First-principles data

## SnPbSSe (space group #160)
DFT (LDA) results
mean atomic volume: 25.0 Å3/atom

## Y2AlSi2 (space group Immm), +3% uniaxial strain along [010]
DFT-r2SCAN results
mean atomic volume: 20.6 Å3/atom
observed: unstrained Y2AlSi2 (Immm): volume = 20.17 Å³/atom (diffraction)

## Zr3TiO8 (space group #121), +1% biaxial strain in the (110) plane
DFT-PBEsol results
mean atomic volume: 11.0 Å3/atom

## zinc-blende SiGe (space group F-43m)
GFN1-xTB (tight binding) results
mean atomic volume: 23.1 Å3/atom

## ZnO (space group #131)
AM05 results
mean atomic volume: 12.0 Å3/atom
observed: ZnO (P63mc): volume = 11.90 Å³/atom (293 K, diffraction)

## B2 ScAg (space group #221)
DFT-r2SCAN results
mean atomic volume: 19.9 Å3/atom
observed: volume = 19.86 Å³/atom (diffraction)

## TaSiC2 (space group R3m), -1.6% uniaxial strain along [1-100]
PET-OMAD-S (machine-learned potential) results
mean atomic volume: 12.1 Å3/atom

## Al3PAs2 (space group #44)
PBEsol+D3(BJ) results
mean atomic volume: 21.8 Å3/atom

## AlBNP (space group P-6m2)
r2SCAN+D3(BJ)-ATM results
mean atomic volume: 14.9 Å3/atom

## K2PtH6 (space group #225)
TPSS results
mean atomic volume: 15.4 Å3/atom

## tetragonal SrSnO3 (space group #140)
SevenNet-0 (machine-learned potential) results
mean atomic volume: 13.8 Å3/atom
observed: SrSnO3 (Pnma): volume = 13.13 Å³/atom (diffraction)

## GaAs (space group #166)
GFN1-xTB (tight binding) results
mean atomic volume: 25.5 Å3/atom
observed: GaAs (F-43m): volume = 22.59 Å³/atom (diffraction)

## B2 PdIn
WC results
mean atomic volume: 17.3 Å3/atom

## TiWAl (space group #187)
EAM (force field) results
mean atomic volume: 17.8 Å3/atom

## LaAu2Si2 (space group #139), -0.5% biaxial strain in the (001) plane
PET-MAD-S 1.6 (machine-learned potential) results
mean atomic volume: 19.4 Å3/atom
observed: unstrained LaAu2Si2 (I4/mmm): volume = 19.15 Å³/atom (diffraction)

## Mn2NiAuSb2 (space group R3m), +0.5% biaxial strain in the (0001) plane
DFT-PBE results
mean atomic volume: 19.9 Å3/atom